Simulation summary

DFT (r2SCAN) run on nitrate of potash-III, Ba_K, 1 out of 7 finished: lattice parameter along the a axis = 5.442 angstrom, cell parameter along the c axis = 8.784 angstrom, ⟨d⟩ from the doped site to its 9 NNs = 2.790 angstrom, volume change per atom = 0.668 %
DFT-PBEsol run on As1 Au2 O8 Sb1 in C2 (remark: doubtful: it includes the strain energy of another functional's geometry) finished: AuAsO4–AuSbO4 mixing energy (C2/c endmembers as reference) = 57.07 meV/atom
DFT-PBEsol run on manganese tantalum oxide MnTaO4 in C2/m finished: theoretical electronic band gap = 0.00 eV
PET-OMat-S (machine-learned potential) run on lanthanum yttrium selenide LaY3Se4 in Pm-3m finished: formation energy = -1.80 eV/atom
vdW-DF-cx run on orthorhombic tungsten monophosphide (001) surface, 12.5-Å-thick slab finished: work function = 4.97 eV
DFT-PBEsol run on TiO2(B) in C2/m, (110) surface, 10.7 Å film finished: ionization potential = 7.34 eV [expt.: TiO2 (P42/mnm): ionisation energy = 8.2 eV ((110) face)]
DFT-PBE run on sodium lithium tantalum oxide NaLiTa2O6 in R3 finished: harmonic mean of the directional hole effective masses = 2.507 m₀
PET-OMat-S (machine-learned potential) run on silver lithium bismuth antimonide Ag2Li4BiSb in P4/nmm, neutral V_Ag (next to 8 Li and 4 Sb), 32-atom supercell, referenced to the pure elements finished: energy of formation = 0.15 eV
rev-vdW-DF2 run on MoB2 (molybdenum diboride), thin film exposing the (11-20) face, roughly 11 Å in thickness, outermost Mo sites occupied by Cr finished: average DOS within approximately ±0.2 eV of the Fermi level = 0.469 states/eV per atom, spin polarisation near the Fermi level = 3.36 %, maximum local spin moment = 1.975 μB
DFT (LDA) run on sodium tantalum niobium oxide Na2TaNbO6 in R3 (remark: doubtful) finished: harmonic mean of the directional hole effective masses = 4.707 m₀
DFT (r2SCAN) run on ZnSnN2 (zinc tin nitride) in R3m, S_N (next to 3 Sn and 1 Zn), 1 out of 14 finished: lattice parameter along the a axis = 3.447 angstrom, cell parameter along the c axis = 16.69 angstrom, ⟨d⟩ from the doped site to its 4 NNs = 2.445 angstrom, volume change per atom = 4.974 %
DFT-PBE run on Rh-Co compound RhCo in R-3m, (11-20)-oriented surface, 7.9-Å-thick slab finished: magnetic moment per atom = 1.22 Bohr magnetons per atom
rVV10 run on face-centered cubic palladium (001) surface, 9.8-Å-thick slab finished: work function = 5.37 eV [expt.: Pd (Fm-3m): work function = 5.12 eV (given as chemical potential of solid metal)]
DFT-PBEsol run on silver indium bismuth oxide Ag3In2BiO6 in C2/m finished: theoretical electronic band gap = 1.83 eV
SevenNet-l3i5 (machine-learned potential) run on cadmium mercury zinc telluride CdHgZnTe3 in Imm2 finished: formation energy = -0.37 eV/atom
rVV10 run on MoReS3Se in Pm, sheet, 1 layer finished: cleaving energy = 0.50 J/m²
DFT-PBE run on C2 Li1 Na3 O6 in Cm finished: mass per unit volume = 2.240 g/cm^3, mean nearest-neighbor separation = 1.624 angstrom, lattice parameter along the a axis = 9.388 angstrom, lattice constant b = 5.141 angstrom, cell parameter along the c axis = 6.100 angstrom, lattice parameter β (conventional cell) = 99.41 deg
DFT (r2SCAN) run on Bi1 Na6 Sb1 (11-20) surface in P-6m2, 13.6-Å-thick slab (remark: doubtful: it includes the strain energy of another functional's geometry) finished: E_surf = 0.41 J/m²
DFT-PBEsol run on gadolinium yttrium nitride GdYN2 in P4/mmm, (110)-oriented surface, 7.3-Å-thick slab finished: E_surf = 1.08 J/m²
DFT (r2SCAN) run on PtCu2 in Immm, (001) surface, 11.9 Å film finished: work function = 4.47 eV
DFT-PBE run on HfSiO4 in I41/amd finished: formation energy = -3.10 eV/atom [expt.: formation enthalpy = -2050.6 kJ/mol (hafnon (zircon structure), 298 K, drop solution calorimetry)]
DFT-PBEsol run on zinc-blende AlP in F-43m, neutral Al vacancy, 32-atom cell (remark: doubtful: the moment doesn't fit the electron count, so bands are partly filled on this k-mesh) finished: theoretical max. energy gap near E_F = 1.067 eV, theoretical occupied-unoccupied gap = 0.000 eV [expt.: undoped AlP (sphalerite, F-43m): band gap = 2.5 eV (298 K)]
DFT-PBEsol run on Rb-K-Ba-Sr compound RbKBa5Sr in Amm2 finished: formation energy = 0.12 eV/atom
DFT-PBEsol run on delafossite PdCoO2 in R-3m finished: average v_F = 5.529 10⁵ m/s